Q: What does PET-OMat-S (machine-learned potential) give for PtPd2NiGe4 in Pm?
A: The volume is 16.0 Å³ per atom.

In experiments on HfTe2 (P-3m1), a = 3.95, c = 6.69 Å (1T).
Task: estimate the PBE+D3(BJ) result for HfTe2 in P-3m1.
Answer: mean distance to the nearest neighbour 2.870 Å, lattice constant a 3.883 Å, lattice constant c 6.561 Å and mean distance from the Te site to its 3 nearest neighbours 2.870 Å

Q: What does AM05 give for tungsten niobium carbide (WNbC) in P3m1 (at the lattice parameters of TaNbC)?
A: The density of states within about 0.2 eV of the Fermi level is 0.381 states/eV per atom and the mean Fermi velocity is 6.189 10⁵ m/s.

In experiments on unstrained WSe2 (P63/mmc), the highest zone-centre phonon is 310 cm⁻¹ (resonant Raman scattering).
Q: What does PET-MAD-S 1.6+D3(BJ) (machine-learned potential) give for 2H-tungsten diselenide ((0001)-plane biaxial strain: +2%) (remark: without LO-TO splitting)?
A: The highest zone-center phonon frequency is 305 cm⁻¹.

Q: What does DFT (PBEsol) give for Ba2PbHfO6 in P4/mmm?
A: The volume is 15.2 Å³ per atom.

Task: estimate the DFT-LDA result for Ca3HfZr2O9 in Cmmm (remark: doubtful: it includes the strain energy of another functional's geometry).
Answer: formation energy -3.57 eV per atom

Task: estimate the PBE+U result for cesium nickel fluoride (CsNiF₄) in P4/n.
Answer: net magnetic moment 0.17 μB per atom

Task: estimate the AM05 result for Fe₅Rh₄Cu intermetallic in P4/m (remark: doubtful: it includes the strain energy of another functional's geometry).
Answer: formation energy 0.10 eV per atom

Task: estimate the DFT (PBEsol) result for a 2D form of copper(I) iodide (CuI) (remark: doubtful).
Answer: hole mass (harmonic mean over directions) 0.783 m_e

Q: What does SevenNet-l3i5 (machine-learned potential) give for LaTiO₂S in P4/mmm (pressurized to 8 GPa)?
A: The volume is 14.1 Å³ per atom.

As measured, Ta2O5 (phase not stated) has a band gap of 3.9 eV.
Task: estimate the PBE0 result for Ta2O5 in Cmmm.
Answer: computed band gap 3.88 eV

Task: estimate the GFN1-xTB (tight binding) result for cobalt nickel silicide (Co₃NiSi₄) in R3.
Answer: volume 11.7 Å³ per atom